Simulation summary

formula & symmetry & functional & K0 [GPa] & measured \\
\hline
CdI2-type MgCl₂ & - & DFT (LDA) & 27 & - \\
wurtzite InAs & P63mc & GFN1-xTB (tight binding) & 53 & InAs (F-43m): bulk modulus = 58 GPa (300 K) \\
ordered Mg₀.₇₅Zn₀.₂₅O & Pm3̄m, No. 221 & DFT-PBE & 156 & - \\
alpha-Fe & - & DFT (LDA) & 257 & bulk modulus = 169.8 GPa (293 K, soft iron) \\
TaNbMoC₃ & Imm2, No. 44 & PET-OMat-S (machine-learned potential) & 301 & - \\
ordered Mg₀.₅Zn₀.₅O & Pmm2, No. 25 & PET-MAD-S 1.6 (machine-learned potential) & 134 & - \\
HfMoZrNbO₈ & P2, No. 3 & CHGNet 0.3.0 (machine-learned potential) & 134 & - \\
ZrMoN₂ & P3̄m1, No. 164 & PET-OMat-S (machine-learned potential) & 259 & - \\
C40 CrSi₂ & - & MACE-MPA-0 (machine-learned potential) & 206 & bulk modulus = 172 GPa (single crystal) \\
face-centered cubic Er & - & PET-OMat-S (machine-learned potential) & 38 & Er (hexagonal, P63/mmc): bulk modulus = 44.4 GPa \\
GaSb & - & DFT-PBEsol & 53 & bulk modulus = 56 GPa (zincblende) \\
ordered Mg₀.₂Cd₀.₂Zn₀.₆O & R3m, No. 160 & SevenNet-l3i5+D3(BJ) (machine-learned potential) & 127 & - \\